First-principles data

## UMn2Ge2 (I4/mmm), +3.6% biaxial strain in the (001) plane, other dimensions held
HISS results
magnetic moment: 2.28 μB/atom
experimental value: UMn2Ge2 (I4/mmm): net moment = 1.2 μB/atom (roughly, at a low temperature, by pulsed-field magnetisation, on a single crystal)

## VTa$_{3}$O$_{8}$ (I-42m, #121)
r²SCAN+D3(BJ)-ATM results
magnetic moment: 0.33 μB/atom

## Pt$_{2}$ZrVS$_{8}$ (P3m1, #156), 1 GPa
HSE06+D3(BJ) results
magnetic moment: 0.09 μB/atom

## Al$_{5}$Cr$_{2}$V$_{2}$ (Immm, #71), biaxial ε$_{∥}$ = +1%, (001) plane
optPBE-vdW results
magnetic moment: 0.20 μB/atom

## PtCo (P-3m1, #164), biaxial ε$_{∥}$ = -0.5%, (0001) plane
LAK results
magnetic moment: 1.16 μB/atom
experimental value: unstrained PtCo (tetragonal, P4/mmm): saturation moment per atom = 1.18 μB (low temperature)

## L10 iron palladium, collinear up-up-down state
DFT-LDA results
magnetic moment: 0.50 μB/atom
experimental value: Fe0.5Pd0.5 (alloy, Fm-3m): saturation moment per atom = 1.586 μB

## ordered VS$_{0.5}$Se$_{1.5}$ (Pmn2$_{1}$, #31), biaxial ε$_{∥}$ = +1.5%, (001) plane
HSE06 hybrid DFT results
remark: doubtful: the run may have ended in a false, metastable or unconverged electronic or spin state
magnetic moment: 0.36 μB/atom

## MgMnRu2 (R-3m)
HSE06 hybrid DFT results
magnetic moment: 0.37 μB/atom

## BiCuCo (F-43m, #216)
LDA+SOC results
magnetic moment: 0.32 μB/atom

## MnCdO$_{3}$ (I4/mcm, #140), lattice parameters set to CdTiO$_{3}$ values
HSE06 hybrid DFT results
magnetic moment: 0.60 μB/atom

## copper dichloride, two-dimensional crystal
r2SCAN meta-GGA results
magnetic moment: 0.33 μB/atom

## CuOF (C2/m, #12)
r2SCAN meta-GGA results
remark: doubtful
magnetic moment: 0.33 μB/atom